DFT results

Formula & Symmetry & lab value & Method & Cell volume per atom [A^3/atom] \\
\hline
δ-tungsten mononitride & P6̄m2 & volume = 10.23 Å³/atom (diffraction) & AM05 & 10.1 \\